Calculated properties

SnGe3Si10 in Cm, point defect V_Ge^× (site 1 of 3), supercell size: 28 atoms, reference: pure elements
functional: PET-MAD-S 1.6 (machine-learned potential)
ΔEf: 3.7 eV

Hf4O in C2/c, point defect Zr_Hf (14-fold site), 1 of 24 replaced
functional: BEEF-vdW
DOS within ~0.4 eV of EF: 0.614 states/eV per atom

Ni5Ir3 in Cmmm, point defect V_Ir^× (next to 2 Ir and 10 Ni), Ni-rich limit, 32-atom supercell
functional: vdW-DF-C09
remark: doubtful: it includes the strain energy of another functional's geometry
ΔEf: 2.0 eV

PbCaGeO4 in Fdd2
functional: PBEsol
remark: doubtful
average electron effective mass: 1.04 m0

β-Al9Mn3Si, point defect Cd_Al (13-fold site), 1 of 18 replaced
functional: r2SCAN
remark: doubtful: the moment doesn't fit the electron count, so bands are partly filled on this k-mesh
total spin moment ms of the cell: 10.78 μ_B
max. atomic spin moment ms: 2.133 μ_B

Sc3CoAg2 in Cmmm, (010) surface, 13.7 Å film
functional: PBEsol
DOS within ~0.2 eV of EF: 0.805 states/eV per atom

GaAgP2Se5S in P1
functional: MACE-MPA-0+D3(BJ) (machine-learned potential)
bulk modulus B0: 35 GPa

SiGe3S4 in C2
functional: SevenNet-l3i5 (machine-learned potential)
remark: doubtful: it includes the strain energy of another functional's geometry
ΔH_mix relative to SiS (Imma) and GeS (Imma): 4.209 meV per atom

D0c AlPt3
functional: r2SCAN
DOS within ~0.4 eV of EF: 0.482 states/eV per atom

AsSe2 in C2, sheet, 2 layers
functional: HSE06+D3
remark: doubtful
electron affinity χ: 3.4 eV

MoY3C3 in Cmcm, point defect V_Y^× (site 1 of 2), periodic cell with 28 atoms
functional: r2SCAN
DOS within ~0.4 eV of EF: 0.246 states/eV per atom

Sn2Ge4Te5S in Pm
functional: MACE-MPA-0 (machine-learned potential)
bulk modulus B0: 16 GPa

Y2PTe(11-20) surface in R-3m, 8.1 Å thick film
functional: HSE06
theoretical bandgap: 0.0 eV

Ruddlesden-Popper Fe2Sr3O7
functional: BEEF-vdW
DOS within ~0.4 eV of EF: 0.287 states/eV per atom
spin polarization near EF: -36.19 %
max. atomic spin moment ms: 2.734 μ_B
measured: ordered moment = 3.58 μB (for Fe, give or take 0.11, the in-plane moment of an elliptical helix, smaller along c, at 10 K, by neutron diffraction, on a single crystal)

TiNi martensite
functional: HSE06
DOS within ~0.2 eV of EF: 0.279 states/eV per atom
Fermi velocity averaged over the Fermi surface: 4.110 10⁵ m/s

GaNiPt(110) surface in C2/m, 10.2 Å thick film
functional: HSE06
remark: doubtful: it includes the strain energy of another functional's geometry
surface energy σ: 2.0 J/m²

Sn2RbCl5 in Fmmm, point defect Au_Sn, 1 of 8 replaced
functional: r²SCAN-L
total spin moment ms of the cell: 1.001 μ_B
max. atomic spin moment ms: 0.217 μ_B

InRh3Mg2 in Cmmm, point defect V_In^×, supercell size: 54 atoms, reference: pure elements
functional: HSE06
remark: doubtful: it includes the strain energy of another functional's geometry
ΔEf: 4.5 eV

SnCuAg(110) surface in F-43m, 6.4 Å thick film
functional: optB86b-vdW
remark: doubtful
work function: 4.5 eV

SnAg2InBi in P3m1
functional: r2SCAN
ΔEf: 0.1 eV per atom

Fr2HCl in R-3m, (11-20) surface, 14.2 Å film
functional: r²SCAN+SOC
remark: doubtful: it includes the strain energy of another functional's geometry
surface energy σ: 0.2 J/m²

Sc2Zr3C4 in C2/m, Nb substituting for Zr (6-fold site), 1 in 9
functional: HSE06
DOS within ~0.4 eV of EF: 0.244 states/eV per atom

Pd2YSb, (11-20)-oriented film, thickness ≈ 11 Å, indices referred to the ordered cell, Au substituted for the outermost Pd
functional: SG4
DOS within ~0.2 eV of EF: 0.571 states/eV per atom

In4Se3S in P2/m
functional: r²SCAN+rVV10
theoretical bandgap: 1.0 eV

GeSi3C3Sn in Pm, point defect V_Ge^×, supercell size: 32 atoms, reference: pure elements
functional: MS-PBEl
remark: doubtful: it includes the strain energy of another functional's geometry
ΔEf: 1.2 eV

orthorhombic YLaO3 in Pnma, point defect Ta_Y, 1 of 8 replaced
functional: r²SCAN+rVV10
substitution energy E_sub: 4.4 eV

tetragonal SiS2 in I-42d, Rh substituting for Si, 1 in 8
functional: r2SCAN
total spin moment ms of the cell: 0.999 μ_B
max. atomic spin moment ms: 0.491 μ_B

AlWO4(010) surface in P2_1/c, 4.5 Å thick film
functional: PBEsol
surface energy σ: 1.1 J/m²

VTa3Hf2C6 in C2/m
functional: r²SCAN+SOC
DOS within ~0.4 eV of EF: 0.304 states/eV per atom

NiPt2Mg(100) surface in I4/mmm, 3.9 Å thick film
functional: HSE06
theoretical bandgap: 0.0 eV

HgMgS2(010) surface in Cm, 4.1 Å thick film
functional: r2SCAN
electron affinity χ: 3.8 eV

Zn2Ti3O in P4_132, point defect Cu_Zn, 1 of 8 replaced
functional: r2SCAN
a: 6.786 Å
average distance from the dopant site to its 12 nearest neighbors: 2.740 Å
change in average atomic volume: -0.594 %